When N substituting for O (next to 1 Ti and 2 W) in HfWTi2O8 [P-4m2] (12.5% N) is calculated with TM, the electronic density of states near the Fermi level (within about 0.4 eV) is 0.394 states/eV per atom.
We ran r2SCAN meta-GGA on InAl5N5As [Cm] and found that its a is 11.90 Å, its b-axis lattice constant is 3.314 Å, its lattice constant c is 8.097 Å, its crystal density is 4.288 g/cm^3, its mean nearest-neighbour (NN) spacing is 1.942 Å and its average distance from In to its 4 nearest neighbors is 2.219 Å.
We ran GAM on the neutral O interstitial in VMnCsCl6 [P312] (27 atoms/cell) and found that its electronic density of states near the Fermi level (within about 0.4 eV) is 0.529 states/eV per atom, its electron spin polarization in an energy window around EF is 100 %, its net spin magnetisation per cell is 19 μ_B and its largest single-site spin moment (m_max) is 4.532 μ_B.
We ran r2SCAN meta-GGA on a Fe atom occupying a Ni lattice site in InAgNi4 [F-43m] (1/16 substitution) and found that its electronic density of states near the Fermi level (within about 0.4 eV) is 0.846 states/eV per atom, its electron spin polarization in an energy window around EF is -39.79 %, its net spin magnetisation per cell is 9.771 μ_B and its largest single-site spin moment (m_max) is 3.089 μ_B.
When the SnAu2Sb (11-20) surface [R3m] (thickness t = 6.2 Å) is calculated with MS-B86bl, the electronic density of states near the Fermi level (within about 0.2 eV) is 0.491 states/eV per atom.
When the RhFe2Ti (110) surface [F-43m] (thickness t = 8.3 Å) is calculated with r2SCAN meta-GGA (remark: doubtful), the electronic density of states near the Fermi level (within about 0.2 eV) is 0.685 states/eV per atom, the electron spin polarization in an energy window around EF is -25.33 % and the largest single-site spin moment (m_max) is 3.120 μ_B.
When the (100) surface of BaGa [I4/mmm] (14.6 Å film) is calculated with HSE06 hybrid DFT (remark: doubtful: it includes the strain energy of another functional's geometry), the surface energy γ is 0.6 J/m^2.
We ran HSE06 hybrid DFT on SnPb3S2Se2 [Pmm2] and found that its theoretical maximum gap around the Fermi energy is 0.422 eV and its theoretical E_gap (HOMO-LUMO) is 0.422 eV.
We ran HSE12s on the SnHgCa (10-10) surface [P63mc] (thickness t = 16.6 Å) (remark: doubtful: it includes the strain energy of another functional's geometry) and found that its surface energy γ is 0.9 J/m^2.
We ran r2SCAN+SOC on a neutral Pt vacancy (site 5 of 5) in Pt12WMg3 [P4/mmm] (32 atoms/cell) and found that its electronic density of states near the Fermi level (within about 0.4 eV) is 0.649 states/eV per atom.
When the (11-20) surface of Al5PSb4 [R3m] (4.3 Å film) is calculated with r2SCAN meta-GGA, the surface energy γ is 0.5 J/m^2.
We ran HSE06 hybrid DFT on a Ti atom occupying a Nb lattice site (next to 3 C and 3 N) in Nb2Zr3CN4 [Cm] (1/6 substitution) and found that its electronic density of states near the Fermi level (within about 0.4 eV) is 0.290 states/eV per atom.
When Co3MoTi2Si3 [Amm2] is calculated with PET-OMat-S (machine-learned potential), the ΔEf is -0.7 eV per atom.
When the (001) surface of IrAsTe [P213] (9.2 Å film) is calculated with HSE06 hybrid DFT, the surface energy γ is 1.2 J/m^2.
We ran r2SCAN meta-GGA on the (001) surface of CdHgTe2 [Pnma] (12.0 Å film) and found that its theoretical minimum direct band gap is 1.165 eV.
When NbTaSc2O8 [P2] is calculated with SCAN (remark: doubtful), the mh* (harmonic average over directions) is 2.615 m₀.
We ran GGA-PBEsol on a (100) surface slab of Ga2La2Mg (~8 Å thick, indexed on the ordered crystal's axes, outermost Ga replaced by Al) and found that its electronic density of states near the Fermi level (within about 0.2 eV) is 1.290 states/eV per atom.
We ran PBEsol+D3 on Hg substituting for Ga (site 2 of 2) in InGa2AlAs4 [Pm] (1 in 8) (remark: doubtful: it includes the strain energy of another functional's geometry) and found that its energy of substitution is 1.2 eV.
When Ni3Nb [Fmmm] is calculated with MACE-MPA-0 (machine-learned potential), the average volume per atom is 13 Å3/atom. Experiment gives Ni3Nb (Pmmn) a volume of 12.44 Å³/atom (diffraction).
We ran HSE06 hybrid DFT on chalcopyrite cadmium germanium arsenide and found that its theoretical maximum gap around the Fermi energy is 0.527 eV and its theoretical E_gap (HOMO-LUMO) is 0.527 eV. In experiments on it, the band gap is 0.53 eV.
We ran SevenNet-0 (machine-learned potential) on a Te atom occupying a S lattice site (site 2 of 2) in a sheet of HfS2Br2 (1/12 substitution) and found that its energy of substitution is 0.4 eV.
When the Sn3Cu2Au (11-20) surface [R-3] (thickness t = 3.6 Å) is calculated with HSEsol, the WF is 4.5 eV.
When the (11-20) surface of Y2Cu2GeSn [P3m1] (8.7 Å film) is calculated with HISS (remark: doubtful: it includes the strain energy of another functional's geometry), the surface energy γ is 1.4 J/m^2.
When a neutral Hf-on-Co antisite in HfCoSi [Pnma] (24-atom cell) is calculated with r2SCAN meta-GGA, the mean radial displacement of the defect's first coordination shell (positive outward) is 0.171 Å and the largest host-atom relaxation distance is 0.218 Å.
When Ta7NbAu4 [I4mm] is calculated with PET-MAD-S 1.6 (machine-learned potential), the aggregate shear-wave velocity VS is 1.790 km/s and the Debye temperature from elastic constants is 230.1 K.
When a neutral S vacancy (site 4 of 5) in SnMo3S5Se3 [P3m1] (36-atom host supercell, chemical potentials taken from the elemental phases) is calculated with MACE-MPA-0+D3(BJ) (machine-learned potential) (remark: doubtful: the cells may differ in a second way, such as a distortion that only some of them made, so their differences needn't come from the stated change), the energy of formation is -0.4 eV.
We ran BEEF-vdW on SnZn3Y4 [R-3m] and found that its electronic density of states near the Fermi level (within about 0.4 eV) is 0.706 states/eV per atom.
We ran EV93 on a (0001) surface slab of rhodium (about 13 Å thick, with nickel in place of the outermost rhodium) and found that its electronic density of states near the Fermi level (within about 0.2 eV) is 1.672 states/eV per atom, its electron spin polarization in an energy window around EF is -17.68 % and its largest single-site spin moment (m_max) is 0.854 μ_B.
When the VTi2Si6 (001) surface [C222] (thickness t = 6.5 Å) is calculated with GGA-PBEsol, the electronic density of states near the Fermi level (within about 0.2 eV) is 0.921 states/eV per atom.
We ran HSE06 hybrid DFT on the (100) surface of Y5SnSe4 [I4/m] (4.6 Å film) and found that its theoretical band gap is 0.0 eV.
We ran HSE06 hybrid DFT on a neutral Mg-on-Zn antisite defect (site 1 of 4) in Zn4HgMgS6 [P3m1] (36 atoms/cell) and found that its mean radial displacement of the defect's first coordination shell (positive outward) is 0.068 Å and its largest host-atom relaxation distance is 0.070 Å.
We ran r2SCAN meta-GGA on a Ge atom occupying a Ga lattice site in GaKPo2 [I4/mcm] (1/8 substitution) and found that its a is 8.836 Å, its lattice constant c is 7.176 Å, its ⟨d⟩ from the doped site to its 4 NNs is 2.826 Å and its change in average atomic volume is -0.285 %.